r2SCAN predicts that CsScH₂P₂O₈ (space group P2₁/c) (+4.5% uniaxial strain along [100]) (remark: without LO-TO splitting) has a highest-frequency Γ mode without LO–TO splitting of 3653 cm-1.
rigid-ion Morse (force field) gives Sr3TiGeO7 (space group I4mm) (remark: without LO-TO splitting) a highest-frequency Γ mode without LO–TO splitting of 716 cm-1.
MACE-MPA-0 (machine-learned potential) predicts that Ni$_{9}$Pd$_{2}$Co (space group P4/mmm, No. 123) (remark: without LO-TO splitting) has a highest-frequency Γ mode without LO–TO splitting of 255 cm-1.
PBEsol predicts that ScLaO$_{3}$ (space group R-3c, No. 167) (on the lattice of LaAlO3) (remark: without LO-TO splitting) has a highest-frequency Γ mode without LO–TO splitting of 921 cm-1.
r2SCAN predicts that AgCd (space group Pm-3m) (remark: without LO-TO splitting) has a highest-frequency Γ mode without LO–TO splitting of 130 cm-1.
PET-OMAD-S (machine-learned potential) predicts that Ga$_{4}$Al$_{3}$InAs$_{6}$Bi$_{2}$ (space group Cm, No. 8) (remark: without LO-TO splitting) has a highest-frequency Γ mode without LO–TO splitting of 331 cm-1.
MACE-MPA-0 (machine-learned potential) predicts that SrO$_{3}$ (space group P-42$_{1}$m, No. 113) (remark: without LO-TO splitting) has a highest-frequency Γ mode without LO–TO splitting of 807 cm-1.
PET-OMat-S (machine-learned potential) predicts that Al$_{4}$B$_{3}$N$_{6}$P (space group R3m, No. 160) (remark: without LO-TO splitting) has a highest-frequency Γ mode without LO–TO splitting of 1105 cm-1.
PBEsol predicts that SnTi$_{4}$SiN$_{2}$ (space group P-6m2, No. 187) (remark: without LO-TO splitting) has a highest-frequency Γ mode without LO–TO splitting of 588 cm-1.
PBE0 gives ReAgO$_{4}$ (space group I4$_{1}$cd, No. 110) (remark: doubtful: the cell isn't fully relaxed; without LO-TO splitting) a highest-frequency Γ mode without LO–TO splitting of 1030 cm-1. Measurements on ReAgO4 (I41/a) find a highest zone-centre phonon of 943 cm⁻¹ (powder, Raman).
SevenNet-l3i5 (machine-learned potential) predicts that Na2BePbP2 (space group P3m1) (remark: without LO-TO splitting) has a highest-frequency Γ mode without LO–TO splitting of 522 cm-1.
PET-OMat-S (machine-learned potential) predicts that SrAu4Bi4 (space group I4/m) (remark: without LO-TO splitting) has a highest-frequency Γ mode without LO–TO splitting of 135 cm-1.